DFT results

FeCo2Si in Fm-3m was studied in PBE, where its net spin moment equals 1.3 μB/atom. When it is measured, the saturation moment per atom is 1.48 μB (1.8 K, SQUID magnetometry).

CoGe in Pm-3m was studied in AM05, where its net spin moment equals 0.3 μB/atom.

VHf3N4 in Cmmm was studied in PBE, where its net spin moment equals 0.1 μB/atom.

Within PBE, RuFe2Ni in P4/mmm is found to have a net spin moment of 1.3 μB/atom.

Within PBEsol, PtNi (11-20) in R-3m (6.7 Å film) is found to have a net spin moment of 0.5 μB/atom.

Co6MoTa in Amm2 was studied in r2SCAN (remark: doubtful), where its net spin moment equals 0.4 μB/atom.

Within PBEsol, AlFe (110) in Pm-3m (10.2 Å film) is found to have a net spin moment of 0.7 μB/atom.

A thin (111)-oriented layer of GaNi3 (about 8 Å thick) was studied in RPBE, where its net spin moment equals 0.2 μB/atom.

Al2PtCo in P4/mmm was studied in LDA, where its net spin moment equals 0.2 μB/atom.

Within LDA, Ni3Fe2Mn in P2/m is found to have a net spin moment of 1.4 μB/atom.

Within PBEsol, a 2D sheet of MnGeCl6 in R3 (2 layers) is found to have a net spin moment of 0.6 μB/atom.

Within PBE, β-FeB in Pnma is found to have a net spin moment of 0.6 μB/atom. Experiment gives it a saturation moment per atom of 0.56 μB (extrapolated to 0 K).

Within WC, the (001) surface of Cu2MnSn in Cmcm (6.5 Å film) is found to have a net spin moment of 1.0 μB/atom.

Within PBEsol, CuMnAl2 (110) in P4/mmm (4.0 Å film) is found to have a net spin moment of 0.8 μB/atom.

Within PBEsol, a (100) film of CrP (about 8 Å thick, with Sb for the outermost P) (remark: doubtful) is found to have a net spin moment of 0.1 μB/atom.

Within PBE, V2ZrHfH8 in R-3m (remark: doubtful) is found to have a net spin moment of 0.2 μB/atom.